First-principles data

compound & space group & system & functional & volume [Å³/atom] & experimental value \\
\hline
Fe$_2$Ni$_5$Pt & Pmmm, no. 47 & (001) biaxial strain, ε = -2% & EAM (force field) & 11.2 & - \\
HfSe$_4$Ti & Cmmm, no. 65 & +3% uniaxial strain parallel to [100] & DFT (LDA) & 23.7 & - \\
Ba$_2$LaNbO$_6$ & P4/mmm, no. 123 & - & DFT-PBEsol & 16.4 & Ba2LaNbO6 (C2/m): volume 16.10 Å³/atom (diffraction) \\
S$_3$SbTl$_3$ & R3m, no. 160 & - & PET-MAD-S 1.6 (machine-learned potential) & 29.1 & - \\
In3Al3B2N8 & P3m1 & - & DFT-PBE & 11.4 & - \\
ZrSiO4 & P21 & - & rigid-ion Morse (force field) & 10.2 & ZrSiO4 (I41/amd): volume 10.95 Å³/atom (diffraction) \\
HoFe2Sn2 & I4/mmm & - & DFT-PBEsol & 19.7 & - \\
NaLiGe2 & C2 & - & PET-OMAD-S (machine-learned potential) & 20.1 & - \\
HfO$_8$Sn$_3$ & I$\bar{4}$2m, no. 121 & - & MACE-MPA-0 (machine-learned potential) & 11.7 & - \\
AgAuMg$_2$Zn$_2$ & P$\bar{6}$m2, no. 187 & - & DFT-PBE & 17.7 & - \\
B1 HK & - & - & DFT-PBE & 23.2 & volume 23.15 Å³/atom (diffraction) \\
Si$_6$Ta$_2$Zr & C222, no. 21 & (010) biaxial strain, ε = -0.8% & DFT-r2SCAN & 14.9 & - \\
tetradymite-type Sb2SeTe2 & R-3m & +1.2% uniaxial strain along [0001] & DFT (LDA) & 29.0 & unstrained Sb2SeTe2 (R-3m): volume 30.32 Å³/atom (302 K, diffraction) \\
Sb2Se2Te & R-3m & +1% biaxial strain in the (0001) plane & PBE+D3(BJ) & 28.1 & unstrained Sb2Se2Te (R3m): volume 28.79 Å³/atom (diffraction) \\
GaPb2BiO6 & Fm-3m & - & SevenNet-l3i5 (machine-learned potential) & 13.9 & - \\
LuO$_4$Ta & Pc, no. 7 & - & MACE-MPA-0 (machine-learned potential) & 12.3 & LuO4Ta (P2/c): volume 11.92 Å³/atom (diffraction) \\
HfNbC2 & P4/mmm & - & DFT-r2SCAN & 11.9 & - \\
HfSnO4 & P4/mmm & at 8 GPa & DFT (LDA) & 10.4 & - \\
PrBiS2Cl2 & P4mm & - & PBE+D3(BJ) & 22.5 & - \\
Mg$_2$Pb & Fm$\bar{3}$m, no. 225 & - & PET-OMat-S (machine-learned potential) & 27.5 & volume 26.38 Å³/atom (293 K, diffraction) \\
Sc2NbVMg4Sb4 & C222 & - & PET-OMat-S (machine-learned potential) & 21.6 & - \\
Al$_2$LaO$_6$Sc & P$\bar{3}$m1, no. 164 & (10$\bar{1}$0) biaxial strain, ε = +0.5% & DFT-PBE & 12.2 & - \\
F$_4$H$_3$K & R$\bar{3}$c, no. 167 & +1.5% uniaxial strain parallel to [1$\bar{1}$00] & DFT-PBE & 12.9 & unstrained F4H3K (R-3c): volume 11.86 Å³/atom (diffraction) \\
Mg6CdFeO8 & P4/mmm & +0.5% biaxial strain in the (001) plane & DFT-PBE & 10.4 & - \\
HfTiS4 & P-3m1 & - & optB88-vdW & 20.9 & - \\
As$_3$BiGa$_4$ & Pmm2, no. 25 & at 8 gigapascals & DFT-PBEsol & 22.2 & - \\
Al3As2Sb & I-4m2 & - & PET-MAD-S 1.6 (machine-learned potential) & 25.0 & - \\
Al$_2$Mg$_3$O$_6$ & R3m, no. 160 & (0001) biaxial strain, ε = +0.8% & rigid-ion Morse (force field) & 10.6 & - \\
CN$_2$Nb$_3$ & P$\bar{3}$m1, no. 164 & (0001) biaxial strain, ε = +2.4% & PET-MAD-S 1.6 (machine-learned potential) & 11.3 & - \\
W3MoS2Se6 & P3m1 & +1.2% uniaxial strain along [11-20] & GFN1-xTB (tight binding) & 18.6 & - \\
Mo$_4$S$_5$Se$_3$ & Cm, no. 8 & - & PBE+D3(BJ) & 18.1 & - \\
BrPPbRb$_2$ & Cmmm, no. 65 & - & DFT-r2SCAN & 39.0 & - \\